Simulation summary

We ran r²SCAN+rVV10 on chalcopyrite CuGaS2 and found that its volume is 18.4 Å³ per atom. Measurements on it find a volume of 18.75 Å³/atom (diffraction).